DFT results

Task: estimate the PBEsol result for HfSnO4 (R-3m).
Answer: calculated lowest direct band-gap energy E_dir 2.486 eV

Q: What does HSE06 give for YbMg2SbBi (P3m1) (uniaxial strain ∥ [0001]: -0.75%) (remark: 4f levels left out)?
A: The calculated lowest direct band-gap energy E_dir is 1.444 eV.

Task: estimate the r²SCAN result for sodium hexafluoroantimonate(V) (Fm-3m) (uniaxial strain ∥ [110]: +1.6%).
Answer: calculated lowest direct band-gap energy E_dir 5.822 eV

Q: What does LDA+SOC give for AlN (F-43m)?
A: The calculated lowest direct band-gap energy E_dir is 4.012 eV.
Experiment gives AlN (F-43m) a smallest direct gap of 5.93 eV (film, spectroscopic ellipsometry).

Task: estimate the rev-vdW-DF2 result for SnGe2N4 (R3m) ((0001) plane strained biaxially by +0.8%).
Answer: calculated lowest direct band-gap energy E_dir 0.656 eV

Task: estimate the HSEsol result for wurtzite ZnS (P63mc).
Answer: calculated lowest direct band-gap energy E_dir 3.151 eV
Experimentally, it has a band gap of 3.91 eV (2H, 2 K, gap at Gamma).

Q: What does HSE06@PBE give for anatase HfO2 (I41/amd) (at 9 GPa)?
A: The calculated lowest direct band-gap energy E_dir is 6.602 eV.
In experiments on HfO2 (phase not stated) at ambient pressure, the smallest direct gap is 5.9 eV.

Q: What does PBE give for TiWO5 (I4mm)?
A: The calculated lowest direct band-gap energy E_dir is 0.747 eV.

Task: estimate the HSE06@PBE result for BaHg2Si2Se7 (Pc) (+3% biaxial strain in the (001) plane, other dimensions held).
Answer: calculated lowest direct band-gap energy E_dir 1.934 eV

Task: estimate the rev-vdW-DF2 result for MgSn3O4 (P4mm).
Answer: calculated lowest direct band-gap energy E_dir 1.823 eV

Q: What does PBE give for LuTeF (R-3m)?
A: The calculated lowest direct band-gap energy E_dir is 0.803 eV.

Q: What does HSE06@PBE give for Ge5SiN8 (F-43m) (+1.5% uniaxial strain along [111])?
A: The calculated lowest direct band-gap energy E_dir is 3.071 eV.

Task: estimate the PBE+SOC result for ZrSiC2 (R3m) ((0001) plane strained biaxially by +2.4%).
Answer: calculated lowest direct band-gap energy E_dir 1.084 eV

Task: estimate the HSE06@PBE result for a sheet of CaH4ZnO4.
Answer: calculated lowest direct band-gap energy E_dir 4.730 eV

Task: estimate the r²SCAN result for In2Ga3Al3N8 (Pm) (Pm atomic arrangement with 60% mixed pairs).
Answer: calculated lowest direct band-gap energy E_dir 1.479 eV

Q: What does GLLB-SC give for zinc-blende boron antimonide?
A: The calculated lowest direct band-gap energy E_dir is 2.913 eV.

Task: estimate the GW (G₀W₀@PBE) result for ordered AlP0.5As0.5 (P-4m2).
Answer: calculated lowest direct band-gap energy E_dir 2.143 eV

Q: What does PBEsol give for Zn6S5Se (P3m1)?
A: The calculated lowest direct band-gap energy E_dir is 1.606 eV.

Task: estimate the PBE0@PBE result for Pb2HfZrO6 (Fm-3m).
Answer: calculated lowest direct band-gap energy E_dir 4.187 eV

Task: estimate the PW91 result for cubic perovskite yttrium orthoaluminate.
Answer: calculated lowest direct band-gap energy E_dir 3.468 eV

Task: estimate the rVV10 result for ordered ZnSe0.75Te0.25 (Cm).
Answer: calculated lowest direct band-gap energy E_dir 0.565 eV

Task: estimate the HSE06@PBE result for Ba2Ta2O7 (Imma) ((010) plane strained biaxially by +1.5%).
Answer: calculated lowest direct band-gap energy E_dir 5.099 eV

Q: What does PBE give for ScLaSi2O7 (C2)?
A: The calculated lowest direct band-gap energy E_dir is 4.956 eV.

Task: estimate the GW (G₀W₀@PBE) result for lead titanium oxide (R3m) (uniaxial strain ∥ [0001]: -1%).
Answer: calculated lowest direct band-gap energy E_dir 3.664 eV